First-principles data

compound; space group; system; functional; remark; result; experiment
Y₃GaTe₂; C2/m; temperature: 300, grain: 20, mass of: Y, mass: 18.0; Boltzmann equation in r2SCAN, with Y's mass set to 18; "without scattering by electrons; metallic, and in good metals electrons carry most of the heat; the lattice part leaves out scattering by electrons, so may be too high"; "κ_l,avg (300 K, BTE, r2SCAN, mass of one element modified) 10.93 W/m-K; largest eigenvalue of κ_lat (r2SCAN, phonon BTE, T = 300 K, one element's mass altered) 12.13 W/m-K; minimum over directions of the lattice thermal conductivity κ_l at 300 K from r2SCAN Boltzmann transport with mass substitution on one element 10.17 W/m-K; r2SCAN-BTE phonon thermal conductivity anisotropy factor (highest/lowest direction) at 300 K after changing the atomic mass of one element 1.19; isotopically pure average lattice thermal conductivity at 300 K (r2SCAN, BTE, one element's mass changed) 12.72 W/m-K; BTE-calculated LTC along the a axis at 300 K using r2SCAN with one element assigned a different mass 11.72 W/m-K"; -
Ruddlesden–Popper Sr₃Ti₂O₇; I4/mmm; -; DD-RSH-CAM with spin-orbit coupling; -; calculated band gap E_g 4.6 eV; band gap 3.14 eV (powder, UV-visible diffuse reflectance)
Li₂CuSn₂; I4₁/amd; -; r2SCAN+rVV10; -; bulk modulus B_0 56 GPa; -
Cu₂ZnSiTe₂Se₂; C2; -; HSE06; -; "calculated E_g^dir 1.47 eV; calculated band gap in the presence of spin-orbit coupling 1.33 eV"; -